Within r²SCAN, MgPd$_2$Tl$_2$Pb in #160 is found to have a D$_{calc}$ of 10.09 g cm⁻³, a decomposition energy (negative if stable) of 90 meV atom⁻¹, a cohesive energy of 3.06 eV per atom and a N(E$_F$) of 0.34 per eV per atom.
Within r²SCAN, SmCo2P2 in I4/mmm (remark: 4f moments left out; the magnetic order is undecided) is found to have a net spin moment of 0.34 Bohr magnetons per atom.
BiIrWO$_6$ in #14 was studied in r²SCAN, where its D$_{calc}$ equals 9.93 g cm⁻³, its decomposition energy (negative if stable) equals 79 meV atom⁻¹ and its cohesive energy equals 5.42 eV per atom.
Al2O3: α-Al2O3 with 1 C, 1 N and 1 O added, and 2 Al removed, in charge state −1, structure 50b215 was studied in r²SCAN, where its relative energy (starting structure = 0) equals -2.56 eV.
Within r²SCAN, Li$_2$UO$_4$ in #64 is found to have a formation energy from the elements of -2.90 eV per atom. Experiment gives Li2UO4 (Pnma) a formation enthalpy of -1967.4 kJ/mol (298.15 K, solution calorimetry).
Within the study of doping limits (r2SCAN, against HSE06's band edges), RbNbO$_3$ in #160 is found to have an E$_F$ − E$_V$ at the p-type doping limit of 1.19 eV and an upper limit of the Fermi level under n-type doping, measured down from the CBM of -0.39 eV.
The (10$\bar{1}$0) surface of WC-type TaAs was studied in r2SCAN+rVV10, where its E$_{surf}$ equals 2.67 J/m².
rock-salt ZnO in #225 was studied in PBE0, where its net spin moment equals 0.00 Bohr magnetons per atom. As measured, ZnO (P63mc) has a saturation moment per atom of 0.0045 μB (298 K, defect-induced, 480 nm sputtered oxygen-tuned film; thicker films diamagnetic, SQUID magnetometry).
Within HSE, wurtzite-derived BeCN$_2$ is found to have a calculated E$_g$ of 6.92 eV.
Within r²SCAN, L12 Pt3Ga in Pm-3m is found to have a D$_{calc}$ of 18.22 g cm⁻³, a cohesive energy of 5.43 eV per atom and a N(E$_F$) of 0.68 per eV per atom.
L10 FeNi was studied in GGA-PBE, where its maximum local moment m$_{max}$ equals 2.67 Bohr magnetons, its magnetic polarization J equals 1.68 T, its magnitude of the spin polarisation P at the Fermi energy equals 46 % and its energy of the lowest non-ferromagnetic order relative to the ferromagnetic state equals 76 meV per magnetic atom. Measurements on Fe0.5Ni0.5 (alloy, Fm-3m) find an ordered moment of 2.54 μB (single crystal, for Fe, 300 K, disordered, neutron scattering). Measurements on FeNi (Fm-3m) find a saturation magnetisation of 1.596 T (298 K).
Si: silicon with 2 Al and 1 P added, and 4 Si removed, in charge state −2, structure 75e9a7 was studied in our DFT code (PBEsol), where its relative energy (starting structure = 0) equals 0.16 eV.
Within VASP (HSE06), the (111) surface of diamond strained by +1% and fully terminated with equal numbers of chlorine, fluorine and hydrogen atoms is found to have an IP of 6.79 eV and an electron affinity (E$_{vac}$ − E$_C$) of 1.54 eV.
Within VASP (PBEsol with hybrid band edges), SiGe alloy (Ge fraction: 35%, dopant: Ga, doping level: 10^19.5/cm³, growth temperature: 900 °C) is found to have a log₁₀ of the valence-band hole concentration in cm⁻³ of 19.50, a log10 dopant solubility [cm^-3] of 20.02 and a chemical potential excess over saturation of -0.253 eV.
Within GGA-PBE, Lu$_2$In in #194 is found to have a formation energy from the elements of -0.32 eV per atom.
RbPd$_5$ in #191 was studied in GGA-PBE, where its D$_{calc}$ equals 8.65 g cm⁻³, its decomposition energy (negative if stable) equals 113 meV atom⁻¹, its cohesive energy equals 3.11 eV per atom and its N(E$_F$) equals 1.02 per eV per atom.
Within r²SCAN, CaSO$_4$ in #121 is found to have an average volume per atom of 12.5 A^3/atom. Experimentally, CaSO4 (Cmcm) has a volume of 12.76 Å³/atom (diffraction).
The (100) surface of L12 ThRh$_3$ was studied in GGA-PBE, where its E$_{surf}$ equals 1.92 J/m².
Within r²SCAN, In2O3: In2O3 with 1 N, 2 O and 1 H added, structure 29b7a3 is found to have a relative energy (starting structure = 0) of -0.98 eV.
Cs2CaTe2 in P-3m1 was studied in r²SCAN, where its r2SCAN high-frequency relative permittivity equals 4.79.
Zn$_3$S$_2$F$_2$ in #5 was studied in r2SCAN+rVV10, where its formation energy from the elements equals -1.64 eV per atom.
Li$_2$PdO$_2$ in #71 was studied in mBJ, where its calculated mBJ band gap indirectness (E$_{dir}$ − E$_g$) equals 0.50 eV.
Within r2SCAN+rVV10, the (010) surface of Tl$_2$CuPS$_4$ in #21 is found to have a semilocal ionization energy of 3.97 eV and an E$_{vac}$ − E$_{CBM}$ (semilocal DFT) of 2.85 eV.
GeAs2Te4 in R-3m was studied in r2SCAN+rVV10, where its average volume per atom equals 27.5 A^3/atom.